DFT results

Ga2Al2AsSb3 (P3m1); r²SCAN; lattice constant a 4.261 Å; lattice constant c 14.07 Å; density 4.754 g/cm³; mean distance to the nearest neighbour 2.587 Å
MnCo4Ga3 (R-3m); r²SCAN; lattice constant a 4.034 Å; lattice constant c 19.81 Å; density 8.919 g/cm³; mean distance to the nearest neighbour 2.450 Å; shortest distance from Mn to its first shell of neighbours 2.483 Å; longest distance from Mn to its first shell of neighbours 2.508 Å
NaLiCuPS4 (I-4), -0.8% isotropic strain within the (001) plane; r²SCAN; lattice constant a 5.953 Å; lattice constant c 8.830 Å; density 2.682 g/cm³; mean distance to the nearest neighbour 2.230 Å; shortest distance from Li to its first shell of neighbours 2.460 Å; longest distance from Li to its first shell of neighbours 2.460 Å
Cs2SrMgBi2 (P-4m2); HSE06; lattice constant a 5.396 Å; lattice constant c 9.156 Å; density 4.956 g/cm³; mean distance to the nearest neighbour 3.523 Å
CuAu-ordered CuAlSe2; r2SCAN+rVV10; lattice constant a 3.868 Å; lattice constant c 5.690 Å; density 4.846 g/cm³; mean distance to the nearest neighbour 2.458 Å [experiment: CuAlSe2 (chalcopyrite, I-42d): density 4.7 g/cm³]
BiPO4 (Cmcm); r²SCAN; lattice constant a 6.994 Å; lattice constant b 6.399 Å; lattice constant c 7.201 Å; density 6.264 g/cm³; mean distance to the nearest neighbour 1.681 Å [experiment: BiPO4 (P21/m): density 6.323 g/cm³]
ordered RhGa0.25Al0.75 (P4/mmm); r²SCAN; lattice constant a 4.218 Å; lattice constant c 5.968 Å; density 8.792 g/cm³; mean distance to the nearest neighbour 2.582 Å
ordered Ga0.4Al0.6P0.8As0.2 (Imm2), +1.2% isotropic strain within the (010) plane; r²SCAN; lattice constant a 3.942 Å; lattice constant b 3.871 Å; lattice constant c 27.85 Å; density 3.275 g/cm³; mean distance to the nearest neighbour 2.388 Å; shortest distance from As to its first shell of neighbours 2.440 Å
PtSSe (P3m1), at 6 GPa; r2SCAN+D3(BJ); lattice constant a 3.631 Å; lattice constant c 18.36 Å; density 9.703 g/cm³; mean distance to the nearest neighbour 2.430 Å; shortest distance from S to its first shell of neighbours 2.395 Å; longest distance from S to its first shell of neighbours 2.404 Å
SnSi5 (I-4m2), +3.6% [110] uniaxial strain; r²SCAN; lattice constant a 4.024 Å; lattice constant c 16.79 Å; density 3.169 g/cm³; mean distance to the nearest neighbour 2.423 Å; shortest distance from Sn to its first shell of neighbours 2.561 Å; longest distance from Sn to its first shell of neighbours 2.561 Å
Zr2Zn3Ge (Pmm2); r²SCAN; lattice constant a 3.280 Å; lattice constant b 4.240 Å; lattice constant c 7.325 Å; density 7.356 g/cm³; mean distance to the nearest neighbour 2.589 Å
NaHSe (C2); PBEsol (remark: doubtful); lattice constant a 6.160 Å; lattice constant b 6.306 Å; β of the conventional cell 91.31 °
Sr2Ag3In (Cm); r²SCAN; lattice constant a 11.21 Å; lattice constant b 4.857 Å; lattice constant c 7.942 Å; density 6.366 g/cm³; mean distance to the nearest neighbour 2.988 Å; mean distance from Sr to its 16 nearest neighbours 3.630 Å
ordered Hg0.8Zn0.2S0.8Se0.2 (R3m); r²SCAN; lattice constant a 4.148 Å; lattice constant c 51.01 Å; density 7.045 g/cm³; mean distance to the nearest neighbour 2.500 Å
LaAsO4 (I4_1/a), P = 1.5 GPa; r²SCAN; lattice constant a 5.174 Å; lattice constant c 11.83 Å; density 5.829 g/cm³; mean distance to the nearest neighbour 1.828 Å [experiment: LaAsO4 (I41/a) at ambient pressure: a = 5.169 Å (X-ray diffraction)]
AgPS (Pnma), +2.4% isotropic strain within the (001) plane; r²SCAN; lattice constant a 12.28 Å; lattice constant b 3.627 Å; lattice constant c 5.732 Å; density 4.446 g/cm³; mean distance to the nearest neighbour 2.191 Å; shortest distance from P to its first shell of neighbours 2.077 Å
C2F6S (P2_1/m), P = 3 GPa; r2SCAN+D3(BJ); lattice constant a 5.280 Å; lattice constant b 6.801 Å; lattice constant c 5.925 Å; density 2.723 g/cm³; mean distance to the nearest neighbour 1.437 Å; shortest distance from F to its first shell of neighbours 1.346 Å
TiIrGe (P-6m2); r²SCAN; lattice constant a 4.252 Å; lattice constant c 2.868 Å; density 11.56 g/cm³; mean distance to the nearest neighbour 2.584 Å
InAl3P3As (Pmm2), +1.5% biaxial strain in the (001) plane; r²SCAN; lattice constant a 4.040 Å; lattice constant b 4.040 Å; lattice constant c 11.10 Å; density 3.333 g/cm³; mean distance to the nearest neighbour 2.425 Å; shortest distance from In to its first shell of neighbours 2.541 Å
W3Rh5 (Amm2), at 6 GPa; r²SCAN; lattice constant a 4.365 Å; lattice constant b 5.431 Å; lattice constant c 9.504 Å; density 15.71 g/cm³; mean distance to the nearest neighbour 2.681 Å; shortest distance from W to its first shell of neighbours 2.676 Å
wurtzite AlN, +0.5% [0001] uniaxial strain; r²SCAN; lattice constant a 3.104 Å; lattice constant c 5.004 Å; density 3.261 g/cm³; mean distance to the nearest neighbour 1.889 Å; shortest distance from N to its first shell of neighbours 1.889 Å; longest distance from N to its first shell of neighbours 1.904 Å [experiment: unstrained AlN (cph, P63mc): a = 3.11, c = 4.965 Å, density 3.27 g/cm³ (from lattice parameter)]
ordered Sn0.5Ge0.5 (P6_3mc); r²SCAN; lattice constant a 4.317 Å; lattice constant c 7.118 Å; density 5.530 g/cm³; mean distance to the nearest neighbour 2.649 Å; shortest distance from Ge to its first shell of neighbours 2.649 Å; longest distance from Ge to its first shell of neighbours 2.663 Å
half-Heusler ScPtSb (F-43m); r²SCAN; lattice constant a 6.357 Å; density 9.356 g/cm³; mean distance to the nearest neighbour 2.753 Å; mean distance from Sb to its 4 nearest neighbours 2.753 Å [experiment: a = 6.312 Å (powder)]
Cs2PdF6 (P-3m1), P = 5 GPa; r²SCAN; lattice constant a 5.995 Å; lattice constant c 4.689 Å; density 5.532 g/cm³; mean distance to the nearest neighbour 2.140 Å; shortest distance from F to its first shell of neighbours 1.913 Å; longest distance from F to its first shell of neighbours 1.913 Å
Sc5AlN6 (Pmmm); r²SCAN; lattice constant a 3.132 Å; lattice constant b 4.475 Å; lattice constant c 9.400 Å; density 4.232 g/cm³; mean distance to the nearest neighbour 2.193 Å
MnPtCu2 (I4/mmm), +3% [110] uniaxial strain; r²SCAN; lattice constant a 3.797 Å; lattice constant c 7.415 Å; density 11.72 g/cm³; mean distance to the nearest neighbour 2.646 Å; shortest distance from Cu to its first shell of neighbours 2.646 Å; longest distance from Cu to its first shell of neighbours 2.723 Å
CClN (Pmmn), at 6 GPa; HSE06+D3; lattice constant a 3.378 Å; lattice constant b 5.000 Å; lattice constant c 5.415 Å; density 2.232 g/cm³; mean distance to the nearest neighbour 1.301 Å; shortest distance from C to its first shell of neighbours 1.155 Å [experiment: CClN (Pmmn): a = 3.977, b = 5.684, c = 5.74 Å (diffraction, on the paper's own axes)]
orthorhombic NiGe (Pnma), +1.5% uniaxial strain along [010]; r²SCAN; lattice constant a 5.250 Å; lattice constant b 3.517 Å; lattice constant c 5.779 Å; density 8.175 g/cm³; mean distance to the nearest neighbour 2.325 Å; shortest distance from Ni to its first shell of neighbours 2.325 Å [experiment: NiGe (Pnma): a = 5.381, b = 3.428, c = 5.811 Å (diffraction, on the paper's own axes)]
Cd3Zn2Se2Te3 (R3m), +1.5% biaxial strain in the (0001) plane; HSE06; lattice constant a 4.468 Å; lattice constant c 53.42 Å; density 5.441 g/cm³; mean distance to the nearest neighbour 2.650 Å; shortest distance from Se to its first shell of neighbours 2.470 Å; longest distance from Se to its first shell of neighbours 2.706 Å
YSc2InN4 (Pmmm); r²SCAN; lattice constant a 3.296 Å; lattice constant b 4.701 Å; lattice constant c 6.518 Å; density 5.750 g/cm³; mean distance to the nearest neighbour 2.307 Å; shortest distance from Y to its first shell of neighbours 2.336 Å
zinc-blende BeS (F-43m), -1.5% biaxial strain in the (111) plane; r²SCAN; lattice constant a 4.834 Å; density 2.417 g/cm³; mean distance to the nearest neighbour 2.087 Å; shortest distance from S to its first shell of neighbours 2.087 Å; longest distance from S to its first shell of neighbours 2.110 Å; strain normal to the (111) plane 0.570 % [experiment: unstrained BeS (ZnS type, F-43m): density 2.36 g/cm³; unstrained BeS (sphalerite, F-43m): a = 4.865 Å (298 K)]
SrIrZn2 (R3m); r²SCAN; lattice constant a 4.356 Å; lattice constant c 16.12 Å; density 7.724 g/cm³; mean distance to the nearest neighbour 2.662 Å